According to PET-MAD-S 1.6 (machine-learned potential), ThCu2Sn2 [No. 129] has a mean atomic volume of 20.8 Å^3/atom. According to Stillinger-Weber (force field), CdTe has a mean atomic volume of 34.4 Å^3/atom. Measurements on it find a volume of 34.01 Å³/atom (diffraction). At the rev-vdW-DF2 level, Sn4SiGe5 [No. 44] (+3% biaxial strain in the (001) plane, other dimensions held) shows an electronic DOS in a window of about ±0.2 eV centered on the Fermi energy of 0.112 states/eV per atom. According to PBEsol, Mg4Zn4S5Se3 [No. 160] has a formation energy from the elements of -1.02 eV/atom. At the PBEsol level, Cu2NBr [No. 5] (remark: doubtful) shows an electronic DOS in a window of about ±0.2 eV centered on the Fermi energy of 0.257 states/eV per atom. At the LDA level, NaCu2 [No. 227] (remark: without LO-TO splitting) shows an ω_max(Γ) of 272 1/cm. According to PBEsol, W3Pt [No. 221] (on the lattice of Ni3Pt) has an electronic DOS in a window of about ±0.2 eV centered on the Fermi energy of 0.573 states/eV per atom and a mean Fermi velocity ⟨vF⟩ of 8.526 10⁵ m/s. At the LDA level, WMoO2S2 [No. 187] shows a formation energy from the elements of -1.53 eV/atom. At the PBE level, In3AlP2As2 [R3m] (+1.5% uniaxial strain along [1-100]) shows an average lateral strain of -0.378 %. According to Stillinger-Weber (force field), CdZnSeTe [R3m] (-3.6% biaxial strain in the (10-10) plane) (remark: without LO-TO splitting) has an ω_max(Γ) of 308 1/cm. According to SCAN, InGaN2 [No. 156] has an orientationally averaged effective hole mass (harmonic average) of 0.226 mₑ. At the PBE level, L10 PtFe (at 6 GPa) shows an electronic DOS in a window of about ±0.4 eV centered on the Fermi energy of 1.039 states/eV per atom and a maximum local spin moment of 2.826 μ_B. Measurements on PtFe (P4/mmm) find an ordered moment of 2.8 μB (for Fe, by neutron diffraction, on a bulk sample). According to HSE06@PBE, LiBiHf2O6 [R3] has a calculated direct band gap of 4.372 eV. According to EAM (force field), ε-Fe (+3% uniaxial strain along [11-20], other dimensions held) has a lowest Γ-point phonon frequency excluding acoustic modes (imaginary reported as negative) of 76.32 1/cm. At the HSE06 level, NiZrO3 [No. 161] shows a calculated energy band gap of 5.10 eV. According to PBEsol, CeMo2CSi2 [P4/mmm] has a mean atomic volume of 15.4 Å^3/atom. At the PET-OMat-S (machine-learned potential) level, In2GaAlSb4 [No. 82] (remark: without LO-TO splitting) shows an ω_max(Γ) of 289 1/cm. At the LDA level, a sheet of YI3 (on the lattice of SbI3) shows an orientationally averaged effective hole mass (harmonic average) of 0.424 mₑ. According to r2SCAN, Sc2LaAlO6 [R3] (remark: doubtful) has a me* of 4.06 mₑ. At the PBEsol level, Ga-I (+0.8% uniaxial strain along [010]) shows a lattice constant a of 4.489 Å, a b-axis lattice constant of 7.707 Å, a c of 4.506 Å, a volumetric mass density of 5.942 g cm⁻³, a mean nearest-neighbour distance of 2.504 Å and a shortest center-to-vertex distance in the Ga coordination polyhedron of 2.504 Å. As measured, Ga (Cmce) has a = 4.521, b = 7.662, c = 4.527 Å (293 K, on the paper's own axes). As measured, unstrained Ga (Cmce) has a density of 5.9 g/cm³ (298 K, rounded value). At the PBEsol level, RuRhCo2 [No. 65] shows a mean atomic volume of 11.8 Å^3/atom. At the PBEsol level, AuSn8Sb [C222] (+1.5% biaxial strain in the (100) plane) (remark: doubtful) shows an electronic DOS in a window of about ±0.2 eV centered on the Fermi energy of 0.526 states/eV per atom. According to LDA (VWN), MgZnSe2 [No. 156] has a me* of 0.11 mₑ. According to revPBE+D3(BJ), delafossite AuAlO2 [No. 166] has a formation energy from the elements of -1.57 eV/atom.